AuAg2Sb in P3m1 | r2SCAN meta-GGA | calculated VBM–CBM gap 0.00 eV
SrZn2N2 in P-3m1 | rVV10 | calculated VBM–CBM gap 0.36 eV; vs measured: band gap 1.6 eV (powder)
T2-MgAl2C2 | LDA (VWN) | calculated VBM–CBM gap 1.71 eV
MgC2 in I4/mmm | HSE06@PBE | calculated VBM–CBM gap 2.78 eV
Li2CN2 in I4/mmm | HSE06 hybrid DFT | calculated VBM–CBM gap 4.92 eV
AlBNAs in R3m | HSE06+D3(BJ) | calculated VBM–CBM gap 0.98 eV
half-Heusler LiZnAs | r²SCAN+rVV10 | calculated VBM–CBM gap 1.23 eV; vs measured: band gap 1.51 eV
ZB GaAs, [110]–[001] shear strain: +2.25% | PBE+D3(BJ) | calculated VBM–CBM gap 0.33 eV; vs measured: unstrained GaAs (F-43m): band gap 1.42 eV (298 K, direct)
BN in F-43m | GW (G₀W₀@PBE) | calculated VBM–CBM gap 6.14 eV; vs measured: band gap 6.4 eV (cubic)
beta-Mg2Si, -2.25% uniaxial deformation along [110], cell otherwise fixed | HSE06 hybrid DFT (remark: doubtful: the step to a band edge, which was taken from another method's bands, may not hold here) | calculated VBM–CBM gap 0.45 eV; vs measured: unstrained Mg2Si (Fm-3m): band gap 0.78 eV (optical indirect gap)
LaAgSb2 in P4/nmm, at 8 GPa | rev-vdW-DF2 | calculated VBM–CBM gap 0.00 eV; vs measured: LaAgSb2 (P4/nmm) at ambient pressure: band gap 0 eV (a metal, no gap)
zinc-blende InP in F-43m | DFT (PBE) | calculated VBM–CBM gap 0.66 eV; vs measured: band gap 1.35 eV (300 K)